Calculations on Ga3SbAs2 (P3m1) with PBE0 yield a theoretical E_g^dir of 1.200 eV.
Calculations on Sr2ZrHfO6 (P4/mmm) (on the lattice of Sr2ZrTiO6) with HSE06 yield a theoretical E_g^dir of 5.372 eV.
Calculations on Na2Li2TeSe3 (P3m1) (at 0.5 GPa) with HSE06 yield a theoretical E_g^dir of 0.883 eV.
With PBE0, we obtain for 2H-WSe2 (P6_3/mmc) a theoretical E_g^dir of 2.839 eV. Measurements on it find a smallest direct gap of 1.62 eV (300 K, piezoreflectance).
With GW (G0W0 from PBE), we obtain for zinc-blende SiSn (+2% uniaxial strain along [111], other dimensions held) a theoretical E_g^dir of 0.690 eV.
With HSE06, we obtain for a 2D sheet of ZnSn3O4 (on the lattice of CdSn3O4) a theoretical E_g^dir of 3.584 eV.
With r2SCAN+D3(BJ), we obtain for W5S6Se4 (Cm) (-2.4% biaxial strain in the (001) plane) a theoretical E_g^dir of 1.522 eV.
With PBEsol, we obtain for Cd4HfSnO8 (P2/m) (+1% biaxial strain in the (010) plane) a theoretical E_g^dir of 0.639 eV.
Calculations on La2O3 (Ia-3) (on the lattice of Gd2O3) with PBE0 yield a theoretical E_g^dir of 5.819 eV. As measured, La2O3 (C-form, Ia-3) has an optical gap of 5.6 eV (film, onset of strong absorption, UV absorption edge).
With HSE06@PBE, we obtain for Mg2CdCaSe4 (Cm) (+1% biaxial strain in the (001) plane) a theoretical E_g^dir of 2.740 eV.
Calculations on α-Ag3VO4 (-0.75% biaxial strain in the (001) plane) with HSE06 yield a theoretical E_g^dir of 2.470 eV.
Calculations on CsPbCl3 (R3m) (+1% biaxial strain in the (0001) plane) with GW (G0W0 from PBE) yield a theoretical E_g^dir of 3.159 eV.
Calculations on GaAl3O6 (Cm) with PBE yield a theoretical E_g^dir of 3.096 eV. In the lab, GaAl3O6 (alloy, R-3c) shows a band gap of 7.88 eV (film, XPS energy-loss onset).
With mBJ, we obtain for YInAlN3 (P2_1) a theoretical E_g^dir of 3.374 eV.
With HSE06@PBE, we obtain for chalcopyrite MgGeAs2 a theoretical E_g^dir of 1.420 eV.
With HSE06@PBE, we obtain for Cd3Hf2SnO9 (P3m1) (on the lattice of Pb3Hf2SnO9) a theoretical E_g^dir of 1.877 eV.
Calculations on Al2PAs (Pm) (-0.8% uniaxial strain along [010]) with PBE yield a theoretical E_g^dir of 1.375 eV.
Calculations on NaAlTe2 (I4/mcm) (-1.5% biaxial strain in the (001) plane, other dimensions held) with PBE yield a theoretical E_g^dir of 1.098 eV.
Calculations on perovskite KMgF3 (Pm-3m) (+1.5% uniaxial strain along [110]) with HSE06@PBE yield a theoretical E_g^dir of 9.730 eV.
Calculations on MgZn2Te3 (P-4m2) (+2.25% shear strain between [100] and [001]) with PBEsol yield a theoretical E_g^dir of 1.417 eV.
Calculations on Ba2TiSnO6 (P4/mmm) (-1.2% uniaxial strain along [001]) with HSEsol yield a theoretical E_g^dir of 3.409 eV.
With PBEsol, we obtain for CdPbSSe (R3m) a theoretical E_g^dir of 0.836 eV.
With PBE, we obtain for Y3ScSi6N8O6 (Cm) (+1% uniaxial strain along [100], other dimensions held) a theoretical E_g^dir of 2.917 eV.
With PBE+D3(BJ), we obtain for SbSBr (Pnma) (+2.25% biaxial strain in the (001) plane) a theoretical E_g^dir of 1.770 eV. Measurements on unstrained SbSBr (Pnma) find a band gap of 2.2 eV (single crystal, photoconductivity spectrum).
Calculations on CdZn3O4 (Amm2) (on the lattice of MgZn3O4) with rSCAN yield a theoretical E_g^dir of 0.788 eV. In the lab, CdZn3O4 (alloy, P63mc) shows a band gap of 2.46 eV (film, near-band-edge luminescence).
With HSE06, we obtain for ZrPbSi2O8 (Pmmm) (at 10 GPa) a theoretical E_g^dir of 2.172 eV.
Calculations on β-GaSe (P6_3/mmc) (at 0.5 GPa) with HSE06@PBE yield a theoretical E_g^dir of 1.604 eV. As measured, GaSe (P63/mmc) at ambient pressure has a smallest direct gap of 1.97 eV (powder, diffuse reflectance).
Calculations on a sheet of Zn2NBr with r2SCAN+D3(BJ) yield a theoretical E_g^dir of 0.913 eV.
With PBEsol, we obtain for ScBi2GaO6 (R3) (-1% uniaxial strain along [0001]) a theoretical E_g^dir of 3.100 eV.
With r²SCAN, we obtain for InAlO3 (Cm) (on the lattice of GaAlO3) a theoretical E_g^dir of 2.746 eV.
With PBE, we obtain for Ge3SiO8 (C2) (-1.6% biaxial strain in the (010) plane) a theoretical E_g^dir of 3.617 eV.
Calculations on CsRbGe2Br6 (Pm) (on the lattice of CsRbGe2I6) with PBEsol yield a theoretical E_g^dir of 3.268 eV.